DFT results

Formula & Space group & Case & observed & Method & Remark & Maximum zone-center phonon frequency (no LO-TO splitting) [cm^-1] \\
\hline
YAgSe2 (yttrium silver selenide) & P-421m, no. 113 & - & - & PET-OMat-S+D3(BJ) (machine-learned potential) & without LO-TO splitting & 201 \\
ordered Zr0.5Ti0.5O2 & I41md, no. 109 & at a pressure of 6 GPa & Zr0.5Ti0.5O2 (zirconium titanate, Zr/Ti disordered, Pbcn) at ambient pressure: highest zone-centre phonon = 790 cm⁻¹ (powder, Raman spectroscopy) & PBEsol & without LO-TO splitting & 819 \\
V3Co2 intermetallic & C2/c, no. 15 & - & - & PBEsol & without LO-TO splitting & 305 \\
Sn4NO & I41md & - & - & PET-OMat-S (machine-learned potential) & without LO-TO splitting & 356 \\
Sc4NbP5 (scandium niobium phosphide) & Immm, no. 71 & - & - & SevenNet-l3i5 (machine-learned potential) & without LO-TO splitting & 327 \\
Rb2CaSnTe4 (rubidium calcium tin telluride) & I-42m, no. 121 & - & - & PET-OMAD-S+D3(BJ) (machine-learned potential) & without LO-TO splitting & 202 \\
BiZrSrSbO8 & Cm, no. 8 & - & - & SevenNet-0 (machine-learned potential) & without LO-TO splitting & 692 \\
SrCuGa & P63/mmc & - & - & PBEsol & without LO-TO splitting & 182 \\